{"compound": "Pb₃CdSe₂Te₂", "space_group": "R3m", "system": "substitutional Sb impurity at the Se site (next to 6 Pb), x_Sb = 12.5%", "method": "PBEsol", "remark": "doubtful: the moment doesn't fit the electron count, so bands are partly filled on this k-mesh", "total spin moment per cell [μ_B]": 0.519, "largest local spin magnetic moment μ_spin [μ_B]": 0.068}
{"compound": "Y₃Sc₂InP₆", "space_group": "P3m1", "system": "neutral P antisite on the Y site (site 3 of 3), 48-atom host supercell", "method": "r2SCAN", "average outward displacement of the defect's nearest neighbors [Å]": -0.135, "maximum host-atom displacement Δr_max [Å]": 0.255}
{"compound": "V2O5", "space_group": "Pmmn", "method": "r2SCAN", "calculated minimum direct energy gap [eV]": 2.179, "measured": "smallest direct gap = 2.3 eV (powder, diffuse reflectance)"}
{"compound": "W₂Ti₂S₅Te₃", "space_group": "Cm", "method": "LDA", "DOS within ~0.4 eV of EF [states/eV per atom]": 0.574}
{"compound": "WMo2", "space_group": "Fmmm", "system": "(010) surface, 4.4 Å film", "method": "MACE-MPA-0 (machine-learned potential)", "surface formation energy [J m⁻²]": 2.71}
{"compound": "Hf₂ZrC₃", "space_group": "P3̄m1", "method": "optB88-vdW", "DOS within ~0.4 eV of EF [states/eV per atom]": 0.141}
{"compound": "cubic trivanadium silicide", "system": "neutral Si antisite on the vanadium site, 32-atom cell, V-rich growth conditions", "method": "r2SCAN", "E_f [eV]": 1.93}
{"compound": "Bi₄Se₃Te₃", "space_group": "P2/m", "system": "nanosheet, 2-layer", "method": "HSE06", "electron affinity [eV]": 4.65}
{"compound": "HfSiC₂", "space_group": "P6₃mc", "method": "HSE06@PBE", "calculated minimum direct energy gap [eV]": 1.895}
{"compound": "EuGe2-type calcium disilicide", "space_group": "P3̄m1", "method": "PBE", "DOS within ~0.2 eV of EF [states/eV per atom]": 0.184, "average vF [10⁵ m/s]": 6.357}
{"compound": "rocksalt silver monochloride", "system": "(001)-oriented surface, thickness t = 11.2 Å", "method": "RPBE", "ionization potential (IP) [eV]": 5.49, "measured": "AgCl (Fm-3m): ionisation energy = 7.55 eV (UPS)"}
{"compound": "MnZnF₂Cl₂", "space_group": "Cmmm", "method": "PBEsol", "compression modulus [GPa]": 77}
{"compound": "ScGe2SbTe5", "space_group": "P3m1", "system": "neutral Ge-on-Te antisite (next to 3 Sc), 36-atom cell", "method": "r2SCAN", "calculated electronic gap between occupied and empty levels [eV]": 0.000}
{"compound": "3R-copper scandium oxide", "system": "(101̄0)-oriented surface, thickness t = 5.5 Å", "method": "PBE", "electron affinity [eV]": 4.38}
{"compound": "MnFe2Ni3", "space_group": "P2/m", "method": "LDA", "magnetic moment per atom [μB per atom]": 1.36}
{"compound": "NbReSi4", "space_group": "C2/m", "system": "neutral Nb vacancy, 36-atom cell", "method": "PBE", "DOS within ~0.4 eV of EF [states/eV per atom]": 0.218}